hexagonal GdPd2Al3 in P6/mmm, No. 191; r2SCAN; volume per atom 17.6 Å³ per atom [measured: volume 17.60 Å³/atom (diffraction)]
alpha-ThCl4; r2SCAN+rVV10; magnetic moment 0.00 μB/atom
InAs–GaAs alloy (47% GaAs) doped with Zn to 10^20.11 cm⁻³, grown at 900 °C, anion share 0.65 and a hydrogen partial pressure of 10^−1 bar, with a post-growth anneal at 400 °C; HSE (33% exact exchange) defect energies in mass action; log₁₀ of the hole density in cm⁻³ 19.99; thermodynamic supersaturation -0.00548 eV
orthorhombic La2AlGe in Amm2, No. 38; PBE; magnetic moment 0.09 μB/atom
B1 ScAs, (100) slab; PBE; vacuum work function 4.34 eV
tetragonal CsCaBi in P4/nmm, No. 129, H interstitial (H_i); the study of a defect (r2SCAN+rVV10, against HSE06's band edges); mid-gap defect formation energy in the most favourable chemical-potential limit 1.47 eV
CdGaI3 in P-31m; r2SCAN+rVV10; crystal density 4.25 g/cm³; cohesive energy (E_coh) 2.17 eV atom⁻¹
SiGe-on-Ge7Sn heterojunction (strain −2%, Si–Si pairs present); PBEsol; absolute value of the barrier strain 2.03 %
trigonal Ti3C2P2 in P-3m1, No. 164; r2SCAN; volume per atom 12.5 Å³ per atom
chalcopyrite CuGaS2 in I-42d, No. 122; r2SCAN; enthalpy of formation -0.71 eV atom⁻¹
orthorhombic K2ZrO3 in Cmcm, No. 63; r2SCAN+rVV10; volume per atom 17.6 Å³ per atom [measured: K2ZrO3 (Pnma): volume 18.20 Å³/atom (diffraction)]
delafossite AgAlO2 in R-3m, No. 166, N substitutional on O (N_O); r2SCAN, against HSE06's band edges; dopant acceptor ionization energy E_A − E_V 1.18 eV; min(E_T − E_V, E_C − E_T) for the deepest defect level 1.18 eV
monoclinic Na5CaDy3Cl16 in P2, No. 3; r2SCAN+rVV10; enthalpy of formation -2.46 eV atom⁻¹
TaC on 2.1 nm HfO2 and 0.5 nm SiO2, oxygen plane with 2 N; LDA; threshold voltage V_th 0.167 V; log10 of the gate leakage current density -3.46 A/cm²; sheet carrier concentration in the channel 9.39 10¹²/cm²; effective work function (EWF) 4.37 eV; work of separation per unit area 6.18 J m⁻²
KSnCl3 in P212121; r2SCAN+rVV10; enthalpy of formation -1.67 eV atom⁻¹
ThAl2 in P6/mmm, (10-11) surface; PBE; surface energy per unit area 1.26 J m⁻²
rhombohedral LiTi2(PO4)3; DD-r2SCANH; DD-r²SCANH E_g(min. direct) − E_g(fundamental) 0.00 eV
Na–O in AlN; HSE06 level and multiphonon plus radiative capture, with detailed balance; deep-level transient spectroscopy (DLTS) peak temperature 833 K
rhombohedral LaAlO3 in R-3c, No. 167, gap: HSE06, wavelength: 589, thickness: 500; r2SCAN with independent particles and HSE06's gap; ε_∞ (IPA) 4.09 [measured: electronic permittivity 4.51 (perovskite, single crystal, FTIR reflectivity with factorized TO-LO fit)]
tetragonal Ti2NbMoCu2 in P4mm, No. 99; r2SCAN; magnetic moment 0.00 μB/atom
Ta2N3 in P-4m2; r2SCAN; volume per atom 10.2 Å³ per atom
kieserite (MgSO4·H2O); r2SCAN (on a learned potential's structures, which DFT didn't relax again where its forces were small, with any size correction from that potential's own relaxations); 3D Mg vacancy migration barrier 1.68 eV
orthorhombic CdZnGeO4 in I2_12_12_1, No. 24; r2SCAN; calculated E_g 2.15 eV
CaThSi3 in Cmcm, rich: Si; r2SCAN+rVV10; surface energy of the most stable face and termination under the most Si-rich conditions 0.67 J m⁻²; work function Φ of the most stable surface in its lowest-energy termination (Si-rich limit) 2.12 eV